Computed values

Crystal & Symmetry & Case & Functional & Remark & Atomic volume [Å³/atom] & experiment \\
\hline
cadmium strontium oxide Cd$_{2}$SrO$_{3}$ & P$\bar{3}$m1 & - & DFT (PBEsol) & - & 14.1 & - \\
Li$_{3}$Ti$_{3}$Ir$_{3}$Sn$_{2}$Si & Imm2 & - & AM05 & - & 14.5 & - \\
intermetallic Li$_{2}$RhGa & F$\bar{4}$3m & - & DFT (PBEsol) & - & 12.9 & volume = 13.72 Å³/atom (diffraction) \\
ordered In$_{0.5}$Ga$_{0.5}$P$_{0.5}$Sb$_{0.25}$As$_{0.25}$ & P2 & - & vdW-DF3-opt2 & - & 26.0 & - \\
radium magnesium sulfide RaMg$_{2}$S$_{3}$ & Immm & - & DFT (PBEsol) & - & 23.3 & - \\
intermetallic ZrPt$_{2}$Zn & P4/mmm & - & BEEF-vdW & - & 16.9 & - \\
A15 V$_{3}$Ir & - & [001] axis strained uniaxially by -1.5% & BEEF-vdW & - & 13.6 & unstrained V3Ir (Pm-3n): volume = 13.70 Å³/atom (diffraction) \\
intermetallic RhPdCuAl & F$\bar{4}$3m & +1% equibiaxial strain in (111) & r2SCAN meta-GGA & - & 13.4 & - \\
intermetallic ZrNb$_{2}$Mo$_{3}$ & P4/mmm & - & r2SCAN meta-GGA & - & 17.3 & - \\
FeCo3S4 & I-42m & - & r2SCAN+D3(BJ) & doubtful & 16.9 & - \\
chromium tungsten antimonide Cr$_{3}$WSb$_{8}$ & P422 & -1.2% equibiaxial strain in (110) & PET-OMat-S (machine-learned potential) & - & 20.3 & - \\
Cu2GeS2Se & Imm2 & -0.5% biaxial strain in the (001) plane & r2SCAN+D3(BJ)-ATM & - & 19.0 & - \\